DFT results

According to LAK, Cd substituting for Si in alpha-quartz SiO2 (space group P3221) (1 in 18) (remark: doubtful: it includes the strain energy of another functional's geometry) has a substitution energy E_sub of 11.26 eV.

At the LDA level, a sheet of HfZr2NbS8 (space group C2/m) (2 layers) shows a calculated Eg of 0.00 eV.

According to rVV10, ZrSnSe₄ (space group P1̄) (remark: doubtful: it relaxed to a cell whose proportions differ from the given one's by over 8%) has a bulk modulus K of 34 GPa.

According to PET-MAD-S 1.6 (machine-learned potential), Zn₃Al₂Si₃N₈ (space group Pm) has a bulk modulus K of 172 GPa.

At the HSE06 level, the (101) face of MgZr₃Co₂ (space group P4/mmm) (11.8 Å film) shows a net spin moment of 0.31 Bohr magnetons per atom.

At the PBEsol level, Ta4NbTe4 (space group I4/m) (remark: doubtful: the cell and its end members may not have kept one structure) shows an energy of mixing ΔE_mix (reference states: Nb₅Te₄ and Ta₅Te₄, both in space group I4/m) of 25.20 meV atom⁻¹.

According to PET-OMat-S (machine-learned potential), Au_{Co} in FeCoHfSi₂ (space group I4̄m2) (1 in 5) has a substitution energy E_sub of 1.67 eV.

According to r2SCAN+D3(BJ)-ATM, Sn_{Al} (site 1 of 3) in In₅Al₃As₈ (space group R3m) (1 in 9) (remark: doubtful) has a net spin magnetic moment per cell of 0.375 μB and a highest spin moment of any atom of 0.058 μB.

At the HSE06 level, CoAg₃Cu₂ (space group C2/m) shows a calculated Eg of 0.00 eV.

According to B3PW91, neutral V_{In} (site 1 of 2) in In₂S₃ (indium(III) sulfide) (space group Fddd) (40-atom cell) (remark: doubtful) has a calculated widest band gap in the vicinity of the Fermi level of 1.196 eV and a calculated energy separation between the highest filled and lowest empty states of 1.196 eV. Experimentally, undoped In2S3 (beta, tetragonal, I41/amd) has a band gap of 2.0 eV (single crystal, optical absorption).

At the r2SCAN+D3(BJ)-ATM level, neutral V_{Zn} (next to 4 Te) in Hg₂Zn₂STe₃ (space group Cm) (32-atom cell) shows a calculated widest band gap in the vicinity of the Fermi level of 0.265 eV and a calculated energy separation between the highest filled and lowest empty states of 0.000 eV.

According to HSE06, Mo_{Sb} (5-fold site) in orthorhombic antimony sulfide (1 in 16) has a calculated widest band gap in the vicinity of the Fermi level of 1.275 eV, a calculated energy separation between the highest filled and lowest empty states of 1.275 eV, a net spin magnetic moment per cell of 3 μB and a highest spin moment of any atom of 2.391 μB. In the lab, undoped Sb2S3 (Pnma) shows a band gap of 1.78 eV (298 K, direct).

At the r2SCAN+SOC level, Sb_{Te} in Hg₃Se₂Te (space group Pmm2) (1 in 4) shows a calculated energy separation between the highest filled and lowest empty states of 0.000 eV.

According to vdW-DF2, the (11-20) surface of ZrCuSn (space group P-6m2) (8.8 Å film) (remark: doubtful: it includes the strain energy of another functional's geometry) has a surface energy of 1.05 J/m2.

According to r2SCAN, Mo substituting for Mg in chalcopyrite MgSiP2 (space group I-42d) (10% Mo) has a lattice constant a of 5.647 Å, a lattice parameter c of 10.41 Å, a ⟨dNN⟩ (dopant site, 4-fold coordination) of 2.370 Å and a relative change in volume per atom of -0.526 %.

According to PBEsol, the (110) face of Mg₅Rh₄Pd (space group P4/mmm) (6.6 Å film) has a surface energy of 1.71 J/m2.

According to HSE06, the (101) face of Zr₄ZnGa (space group P4/mcc) (8.2 Å film) (remark: doubtful: it includes the strain energy of another functional's geometry) has a surface energy of 1.72 J/m2.

According to PBEsol, In_{Pd} (site 3 of 3) in YPd₆Cu₆ (space group C2/m) (1 in 12) has a density of states N(E) averaged over approximately EF ± 0.4 eV of 0.371 states/eV per atom.

According to HSE06, Rb₂KTa₂NbO₉ (space group P3m1) has an energy of mixing ΔE_mix (reference states: Rb₂KNb₃O₉ and Rb₂KTa₃O₉, both in space group P3m1) of 3.434 meV atom⁻¹.

According to PBEsol+DMFT, a neutral H interstitial in CsFeF3 (space group Pm-3m) (35-atom cell) has a max. long-lived d moment (PM state) of 3.923 μB and a maximum equal-time d-shell moment of 3.932 μB.

According to rVV10, In_{Cr} in V₂CrS₆ (space group P1̄) (1 in 4) (remark: doubtful) has a substitution energy E_sub of 1.47 eV.

According to r2SCAN, Cd₈Te₃Se₄S (space group P3m1) has an electron effective mass m* of 0.10 mₑ.

According to PBEsol, the (010) face of Pd₄Ni₂Ge₂Si (space group Amm2) (16.3 Å film) has a density of states N(E) averaged over approximately EF ± 0.2 eV of 0.326 states/eV per atom.

At the r2SCAN+rVV10 level, neutral Cᵢ in Ti₄AlSiC₂ (space group P6̄m2) (32-atom cell) shows a density of states N(E) averaged over approximately EF ± 0.4 eV of 0.412 states/eV per atom.